First-principles data

| formula | space group | system | measured | method | remark | result |
|---|---|---|---|---|---|---|
| ordered CdS0.8Se0.2 | No. 87 | [001] axis strained uniaxially by +2% | - | DFT-r2SCAN | - | median of the optical transition energies 4.818 eV; strain energy 2.277 meV atom⁻¹; stress along the uniaxial loading direction (positive for tension) 1.877 GPa |
| simple cubic silicon | - | under biaxial strain of +1.5% in the (001) plane | unstrained Si (Fd-3m): volume = 20.02 Å³/atom (298 K, diffraction) | DFT-r2SCAN | doubtful: the k-mesh, or the interpolation on it, may be too coarse | cell volume per atom 16.5 Å³ per atom |